DFT results

crystal & symmetry & system & method & remark & result & experiment \\
\hline
SrScPt$_{2}$In & No. 119 & W-for-Sc substitution (WSc), substitution level 1/5 & r²SCAN+D3(BJ)-ATM & - & DOS within ~0.4 eV of E$_{F}$ 0.630 states/eV per atom & - \\
Ti$_{3}$VSi$_{8}$ & No. 5 & Bi-for-Si substitution (Bi$_{\mathrm{Si}}$) (site 5 of 6), substitution level 1/24 & HISS & - & DOS within ~0.4 eV of E$_{F}$ 0.276 states/eV per atom & - \\
Zr$_{2}$AlN & No. 166 & - & hybrid DFT (HSE06) & - & DOS within ~0.4 eV of E$_{F}$ 0.319 states/eV per atom & - \\
VMo$_{2}$TaS$_{8}$ & No. 187 & neutral S self-interstitial (S$_{\mathrm{i}}$), supercell of 36 atoms & rVV10 & doubtful: the cells may differ in a second way, such as a distortion that only some of them made, so their differences needn't come from the stated change & DOS within ~0.4 eV of E$_{F}$ 0.338 states/eV per atom; spin polarization near the Fermi level -14.96 %; total spin magnetic moment of the cell 2.142 Bohr magnetons; maximum local spin moment 0.649 Bohr magnetons & - \\
CaLa$_{2}$SbN & No. 123 & neutral La-site vacancy (VLa), supercell of 30 atoms & DFT-PBEsol & - & DOS within ~0.4 eV of E$_{F}$ 0.589 states/eV per atom & - \\
Y6CSe3S2 & C2/m & - & DFT-PBEsol & - & DOS within ~0.4 eV of E$_{F}$ 0.344 states/eV per atom & - \\
LaY$_{5}$Al$_{4}$ & No. 123 & neutral La-site vacancy (VLa), supercell of 40 atoms & DFT-PBEsol & - & DOS within ~0.4 eV of E$_{F}$ 0.708 states/eV per atom & - \\
Hf$_{2}$TiN$_{3}$ & No. 11 & Zr-for-Hf substitution (ZrHf) (site 1 of 2), doped with 25% zirconium & r²SCAN+SOC & - & DOS within ~0.4 eV of E$_{F}$ 0.354 states/eV per atom & - \\
PtCu$_{2}$ & No. 141 & - & r²SCAN+SOC & - & DOS within ~0.4 eV of E$_{F}$ 0.506 states/eV per atom & - \\
YZr$_{5}$Ti$_{6}$Ir$_{6}$ & No. 2 & dopants far apart & MS-B86bl & - & DOS within ~0.4 eV of E$_{F}$ 0.766 states/eV per atom & - \\
Zr4AlC3 & P63/mmc & - & DFT (LDA) & - & DOS within ~0.4 eV of E$_{F}$ 0.270 states/eV per atom & - \\
SrCa$_{3}$Ag$_{2}$Pd$_{2}$ & No. 115 & - & hybrid DFT (HSE06) & - & DOS within ~0.4 eV of E$_{F}$ 0.371 states/eV per atom & - \\
Ru$_{2}$Co$_{5}$Cu$_{5}$ & No. 156 & - & BLYP & - & DOS within ~0.4 eV of E$_{F}$ 0.895 states/eV per atom; spin polarization near the Fermi level -20.55 %; maximum local spin moment 1.594 Bohr magnetons & - \\
RhIn$_{2}$S$_{4}$ & No. 74 & - & MS-B86bl & - & DOS within ~0.4 eV of E$_{F}$ 0.248 states/eV per atom & - \\
In$_{2}$Al$_{2}$SeS$_{3}$ & No. 8 & - & DFT-PBEsol & - & DOS within ~0.4 eV of E$_{F}$ 0.079 states/eV per atom & - \\
VRh$_{3}$ & No. 221 & Co-for-vanadium substitution (Co$_{\mathrm{V}}$), substitution level 1/8 & AM05 & - & DOS within ~0.4 eV of E$_{F}$ 0.886 states/eV per atom; spin polarization near the Fermi level -5.15 %; total spin magnetic moment of the cell 3.716 Bohr magnetons; maximum local spin moment 2.051 Bohr magnetons & - \\
Rh$_{2}$Si & No. 62 & Ga-for-Si substitution (GaSi), substitution level 1/8 & hybrid DFT (HSE06) & - & DOS within ~0.4 eV of E$_{F}$ 0.469 states/eV per atom & - \\
Nb$_{2}$WReSe$_{8}$ & No. 25 & Sb-for-Se substitution (SbSe) (site 3 of 4), substitution level 1/16 & HSE06+D3(BJ) & doubtful: the cells may be in different spin or electronic states, so their differences needn't come from the stated change & DOS within ~0.4 eV of E$_{F}$ 0.201 states/eV per atom; spin polarization near the Fermi level -53.41 %; total spin magnetic moment of the cell 1 Bohr magnetons; maximum local spin moment 0.553 Bohr magnetons & - \\
Ti$_{3}$Bi & No. 5 & - & r²SCAN+D3(BJ)-ATM & - & DOS within ~0.4 eV of E$_{F}$ 0.977 states/eV per atom & - \\
CdSnBi$_{2}$ & No. 122 & neutral Sn-site vacancy (VSn), supercell of 32 atoms & DFT (r2SCAN) & - & DOS within ~0.4 eV of E$_{F}$ 0.444 states/eV per atom & - \\
Y8SiAs4S3 & R-3m & neutral S-on-As antisite (site 1 of 2), 32-atom cell & SOGGA & - & DOS within ~0.4 eV of E$_{F}$ 0.269 states/eV per atom & - \\
Y$_{6}$SbP$_{2}$S$_{3}$ & No. 2 & C-for-S substitution (CS) (site 2 of 2), substitution level 1/9 & hybrid DFT (HSE06) & - & DOS within ~0.4 eV of E$_{F}$ 0.239 states/eV per atom & - \\
BaIrO$_{3}$ & No. 15 & - & DFT (r2SCAN) & - & DOS within ~0.4 eV of E$_{F}$ 0.588 states/eV per atom & - \\
MoPt$_{3}$ & No. 47 & Ni-for-Pt substitution (NiPt) (next to 4 Mo and 8 Pt), doped with 16.7% nickel & MN15-L & - & DOS within ~0.4 eV of E$_{F}$ 0.808 states/eV per atom & - \\
gray antimony (Sb) & - & substitutional Au dopant (AuSb), doped with 6.25% gold & DFT-PBEsol & - & DOS within ~0.4 eV of E$_{F}$ 0.464 states/eV per atom & - \\
Ta$_{2}$VN$_{3}$ & No. 187 & - & mBEEF & - & DOS within ~0.4 eV of E$_{F}$ 0.107 states/eV per atom & - \\
Bi$_{2}$Fe$_{4}$O$_{9}$ & No. 55 & - & DFT-PBEsol & not the ground state & DOS within ~0.4 eV of E$_{F}$ 0.585 states/eV per atom; spin polarization near the Fermi level -61.48 %; maximum local spin moment 3.445 Bohr magnetons & ordered moment = 3.52 μB (single crystal, for Fe, 15 K, single-crystal neutron diffraction) \\
NbMo$_{3}$S$_{4}$Se$_{4}$ & - & Fe-for-Mo substitution (FeMo) (next to 2 S and 4 Se) in a sheet, doped with 11.1% iron & GFN1-xTB (tight binding) & - & DOS within ~0.4 eV of E$_{F}$ 0.490 states/eV per atom & - \\
GdPd4In & F-43m & - & DFT-PBEsol & - & DOS within ~0.4 eV of E$_{F}$ 0.575 states/eV per atom; spin polarization near the Fermi level -11.83 %; maximum local spin moment 6.979 Bohr magnetons & - \\
Ag$_{3}$AsO$_{4}$ & No. 218 & Pt-for-Ag substitution (PtAg), substitution level 1/12 & DFT (LDA) & - & DOS within ~0.4 eV of E$_{F}$ 0.060 states/eV per atom & - \\
Sc4SbBi3 & P2/c & Pb substituting for Sc (next to 5 Bi and 1 Sb), 6.25% Pb & DFT (LDA) & - & DOS within ~0.4 eV of E$_{F}$ 0.245 states/eV per atom & - \\
Mg2Ni3As & P63/mmc & - & hybrid DFT (HSE06) & - & DOS within ~0.4 eV of E$_{F}$ 0.371 states/eV per atom & - \\